Task: estimate the PET-OMat-S (machine-learned potential) result for MoIr₃Co₂ (No. 187).
Answer: mean atomic volume 13.7 Å^3/atom

Q: What does PET-MAD-S 1.6 (machine-learned potential) give for NbRu₄Al₃ (No. 141)?
A: The bulk modulus B is 204 GPa.

Task: estimate the PET-MAD-S 1.6 (machine-learned potential) result for Sr₆Pt₂Au (No. 162) (+1.2% (0001) biaxial strain).
Answer: strain energy 1.547 meV atom⁻¹ and mean biaxial stress (tension positive) 0.521 GPa

Q: What does r2SCAN meta-GGA give for FeMnNi3 (Cmcm)?
A: The computed E_gap is 0.00 eV.

Q: What does GGA-PBEsol give for ordered RuPSe₀.₅S₀.₅ (No. 2) (P-1 ordered phase, 36% dissimilar pairs)?
A: The ΔH_f is -0.60 eV/atom.

Q: What does HSE06 hybrid DFT give for LaPdAs (I41md)?
A: The lowest zone-center optical phonon frequency (negative if imaginary) is 46.11 1/cm.

Task: estimate the SevenNet-0 (machine-learned potential) result for CaLiBi (No. 194).
Answer: lowest zone-center optical phonon frequency (negative if imaginary) -136.7 1/cm

Q: What does r2SCAN meta-GGA give for Mo₃IrPtAl₃ (No. 143) (P3 ordered phase, 58% dissimilar pairs)?
A: The mean atomic volume is 15.1 Å^3/atom.

Q: What does PET-OMat-S (machine-learned potential) give for W₂RuNi (No. 123)?
A: The mean atomic volume is 14.2 Å^3/atom.

Q: What does vdW-DF3-opt2 give for LaSO (No. 64) (shear strain of +3.6% between the [100] and [001] directions)?
A: The computed E_gap is 1.43 eV.
Experiment gives LaSO (Cmce) an optical gap of 2.56 eV (the onset of absorption within the sulphur pairs, at an unstated temperature, by diffuse reflectance, on a powder).

Q: What does HSE12s give for HfNbCrN₃ (No. 15) (remark: doubtful: it includes the strain energy of another functional's geometry)?
A: The energy per atom referenced to the Imm2 atomic arrangement is -16.37 meV atom⁻¹.

Task: estimate the GGA-PBEsol result for Hf₂Ir₃Ni₃ (No. 47) (+1.5% biaxial (010) strain at constant perpendicular cell length).
Answer: DOS within ~0.2 eV of E_F 0.879 states/eV per atom, strain energy 10.19 meV atom⁻¹ and mean biaxial stress (tension positive) 7.691 GPa

Task: estimate the GGA-PBEsol result for InGa₃Al₃As₇ (No. 160).
Answer: CBM effective mass 0.04 m₀

Q: What does rSCAN give for RuZrNbN₂ (No. 160) (uniaxially strained by -1% along [0001])?
A: The computed E_gap is 0.00 eV.

Task: estimate the r2SCAN meta-GGA result for In3Ga3PSb5 (Pmm2).
Answer: maximum distance from Sb to its first-shell neighbors 3.624 angstrom

Q: What does HSE06 hybrid DFT give for Ba₂CdF₆ (No. 139)?
A: The computed direct gap E_g,dir is 6.962 eV.